HfSnSi2O8 (I-4m2); r²SCAN; hole eff. mass (directional harmonic avg.): 2.264 m_e; G_VRH: 106.1 GPa; Hill-averaged Young's modulus: 275.4 GPa; stiffness matrix element C11: 420.7 GPa; stiffness matrix element C12: 64.80 GPa
TiTaNbN3 (Imm2), uniaxial strain ε = +0.5% along [010]; PET-MAD-S 1.6 (machine-learned potential); mean atomic volume: 10 Å³ per atom
TiRuO4 (P-421m); GGA-PBE; stiffness matrix element C33: 311.0 GPa; stiffness matrix element C44: 112.1 GPa
WO3 (P-421m); GGA-PBE; theoretical minimum direct band gap: 1.103 eV [observed: WO3 (P21/c): smallest direct gap = 3.5 eV (direct optical gap, photoelectrochemical)]
LiSbS2 (C2/c); GGA-PBEsol; min. Li–1NN distance: 2.669 Å; longest Li–neighbour distance in the first coordination sphere: 2.730 Å
MgSnO2 (P4/nmm); PBE+D3(BJ); theoretical bandgap energy: 1.5 eV
Fe2SbPSe6, sheet, both in-plane lattice constants changed by +6%; r2SCAN+rVV10 (remark: doubtful); electron affinity: 4.4 eV
Bi3SbSe2Te4, sheet, both in-plane lattice constants changed by +1.5%; PBE0@PBE; theoretical bandgap energy: 1.9 eV
PbSrHf2O6 (Fm-3m); GGA-PBEsol; mean atomic volume: 14 Å³ per atom
ZnSiO3 (C2/m), uniaxial strain ε = +3% along [010]; GGA-PBE; longest Zn–neighbour distance in the first coordination sphere: 2.031 Å; avg. transverse strain ε_T: -0.572 %
B2 NiGa; GGA-PBE; N(E) within ~0.2 eV of E_F: 0.449 states/eV per atom; average v_F: 6.794 10⁵ m/s
Ta3Mo2CrN6 (C2/m); GGA-PBE; min. N–1NN distance: 2.127 Å; longest N–neighbour distance in the first coordination sphere: 2.269 Å
TiCo2NiSi2 (Pmn21); GGA-PBEsol; N(E) within ~0.4 eV of E_F: 0.778 states/eV per atom
ReMoO6 (Imma), 4.5 GPa; rSCAN; N(E) within ~0.4 eV of E_F: 0.179 states/eV per atom
zinc-blende ZnS (F-43m), biaxially strained by -1% in the (001) plane; Stillinger-Weber (force field); mean atomic volume: 20 Å³ per atom [observed: unstrained ZnS (F-43m): volume = 19.84 Å³/atom (diffraction)]
TaSe2, sheet; r²SCAN; N(E) within ~0.2 eV of E_F: 0.573 states/eV per atom
Zr2SSe2Te, sheet, +2% biaxial strain in its plane; GGA-PBEsol; ⟨d_NN⟩: 2.653 Å; z_max − z_min of the atomic positions: 3.423 Å; min. Se–1NN distance: 2.658 Å; longest Se–neighbour distance in the first coordination sphere: 2.710 Å
ordered PbZr0.5Hf0.5O3 (R3m), uniaxial strain ε = +0.8% along [0001]; PET-OMAD-S (machine-learned potential); mean atomic volume: 14 Å³ per atom
PtRuGeSi (Pmc21); SevenNet-0 (machine-learned potential); minimum optical phonon frequency ω_min at the Γ point (imaginary modes negative): 42.61 1/cm
hexagonal LaCl3, +3.6% (0001) biaxial strain, out-of-plane dimension fixed; GGA-PBE; ⟨d_NN⟩: 2.964 Å; min. Cl–1NN distance: 2.964 Å; longest Cl–neighbour distance in the first coordination sphere: 3.610 Å
B2 TaRu; WC; N(E) within ~0.2 eV of E_F: 1.498 states/eV per atom; average v_F: 3.131 10⁵ m/s
Rh3Pb2Se2 (R-3m), at 4 GPa; SevenNet-0 (machine-learned potential); mean atomic volume: 20 Å³ per atom
TaNbCN (Pmm2); GGA-PBEsol; mean atomic volume: 11 Å³ per atom
ZrNbCN (R3m), biaxially strained by +2% in the (0001) plane; GGA-PBEsol; N(E) within ~0.2 eV of E_F: 0.347 states/eV per atom; average v_F: 6.591 10⁵ m/s; average in-plane stress (σ_xx + σ_yy)/2 (tensile > 0): 10.17 GPa